Computed values

## Rb10MoAs14O2S2I2 (P1, triclinic)
r2SCAN results
volume: 37.4 Å^3/atom

## CrRuSbO7 (Cc, monoclinic)
r2SCAN+U+rVV10 results
volume: 10.5 Å^3/atom

## Zr2Cr3Si5 (P1, triclinic)
r2SCAN results
volume: 14.9 Å^3/atom

## Cr3ZnN (P-4m2, tetragonal)
r2SCAN results
volume: 12.5 Å^3/atom

## Hf3Te5 (C2/m, monoclinic), spin-restricted
r2SCAN+rVV10 results
volume: 28.7 Å^3/atom

## Li3Mo4O5N3 (Cm)
r2SCANh results
volume: 10.1 Å^3/atom

## Y2Cr2S5 (Pca21, orthorhombic)
r2SCAN+rVV10 results
volume: 19.9 Å^3/atom

## HfVO3 (Pnma, orthorhombic)
r2SCAN+U results
volume: 11.1 Å^3/atom

## C-type lanthana
r2SCAN results
volume: 18.4 Å^3/atom
expt.: volume 18.62 Å³/atom (diffraction)

## CoGaSb2 (P21, monoclinic)
r2SCAN+rVV10 results
volume: 20.8 Å^3/atom

## SnWSe5 (P1, triclinic)
r2SCAN+rVV10 results
volume: 24.9 Å^3/atom

## Ag3ScGeO5 (Cm, monoclinic)
r2SCAN results
volume: 13.0 Å^3/atom

## CaIr3 (R3m, rhombohedral)
r2SCAN results
volume: 17.0 Å^3/atom

## YRhZn (Pnma)
r2SCAN results
volume: 18.7 Å^3/atom

## CaAs2O6 (P-31m, trigonal)
r2SCAN results
volume: 11.5 Å^3/atom

## Co2Ni (Pnma, orthorhombic)
PBEsol results
volume: 10.4 Å^3/atom